First-principles data

Hg1 In1 S6 Sc1 Sn1 (P2/c); r2SCAN+rVV10; bulk modulus: 58 GPa
B16 Hg2 Pb1 Ti10 (P3m1); DFT (PBEsol); formation energy: -0.93 eV/atom
BiAsO3 (P-1); r2SCAN meta-GGA; magnetic moment: 0.00 μB/atom
Ca1 O7 Ti1 V2 (Pnma), ion: Cu, by: interstitial, directions: 1; a learned potential (on structures that it relaxed and DFT didn't); migration barrier for interstitial Cu along the easiest path, by a learned potential: 0.68 eV
Na2 Se3 Sn1 (Cmc2_1); r2SCAN+rVV10; volume: 30.4 Å³/atom
MgSe2 (Pnnm), (010) surface; r2SCAN meta-GGA; surface energy: 0.44 J/m2
Ti9W2O24 (C222), (131) surface, on: anion; r2SCAN+U; adsorption energy of H on an anion: -1.09 eV
Li1 Os4 Ta3 (I4/mmm); r2SCAN meta-GGA; formation energy: -0.40 eV/atom
hexagonal dimanganese phosphide(30-32); r2SCAN meta-GGA; surface energy: 1.48 J/m2
O11 P2 Si3 (P1); r2SCAN+rVV10; calculated band gap: 5.96 eV
O12 P2 Si1 Sn3 (P2_12_12_1); r2SCAN meta-GGA; density: 4.23 g/cm³; energy above competing phases: 74 meV/atom; cohesive energy: 5.24 eV/atom
Ge1 Mg1 Sb2 (I-42d); RPBE (remark: −0.22 eV and −0.33 eV on other faces); adsorption energy of O less that of CO by RPBE: -0.05 eV
Al7 Ga1 La7 O24 Pb1 (R3); r2SCANh; magnetic moment: 0.00 μB/atom
aluminium tantalate (P4_2/n); r2SCAN meta-GGA; formation energy: -3.05 eV/atom
Cs1 Cu7 Sn8 (P-3m1); DFT-LDA; magnetic moment: 0.00 μB/atom
digadolinium carbide (P-3m1); r2SCAN meta-GGA; density: 7.70 g/cm³; energy above competing phases: -105 meV/atom; cohesive energy: 5.55 eV/atom; states at Fermi level: 0.44 per eV per atom
CuMg22InMo8N32 (Cm); r2SCANh; volume: 12.8 Å³/atom
Ba2 O6 Ta1 Zr1 (Fm-3m); r2SCAN meta-GGA; density: 7.48 g/cm³; energy above competing phases: 15 meV/atom; cohesive energy: 6.85 eV/atom; states at Fermi level: 0.20 per eV per atom
Nb3VO6(SO4)4 (P-1); r2SCAN+rVV10; formation energy: -2.01 eV/atom
Ge1 Hg1 K2 Se4 (I-42m); the study of doping limits (r2SCAN+rVV10, against HSE06's band edges); n-type doping limit below the conduction-band bottom: 0.49 eV
Be7P3ON9 (Pmc21); r2SCAN+rVV10; hole self-trapping energy: 0.18 eV; depth of the self-trapped hole's level: 1.13 eV
TaO (Pm-3m), (310) surface; DFT (PBEsol); work function: 3.60 eV
Al1 O5 Pb1 V1 (P3_1); r2SCAN+rVV10; formation energy: -2.50 eV/atom
B3 I1 S4 (P3_121); r2SCAN meta-GGA; volume: 32.6 Å³/atom
Ga1 I1 Mg1 O6 (P4_2nm); HSE06 hybrid DFT; calculated least direct gap: 3.05 eV; calculated band gap with spin-orbit coupling: 3.06 eV
KCuPtS3 (Cmcm); r2SCAN meta-GGA; calculated band gap: 0.00 eV
ditungsten pentoxide (P-1); r2SCAN meta-GGA; bulk modulus: 148 GPa
α-dysprosium(III) sulfide; r2SCAN meta-GGA; volume: 21.4 Å³/atom [experimental value: volume = 21.38 Å³/atom (diffraction)]
vanadium dioxide (C2/c); r2SCAN+U; bulk modulus: 102 GPa [experimental value: VO2 (monoclinic M1, P21/c): bulk modulus = 194 GPa (single crystal, 300 K, single-crystal XRD equation of state)]
Ba3 Fe1 O12 W2 (C2/c); r2SCAN meta-GGA; density: 5.76 g/cm³; energy above competing phases: 17 meV/atom; cohesive energy: 5.91 eV/atom
Cu1 S8 Sn4 (F-43m); r2SCAN meta-GGA; formation energy: -0.46 eV/atom
Al12 Cd1 O24 Sn5 (Pm); r2SCANh; calculated band gap: 3.56 eV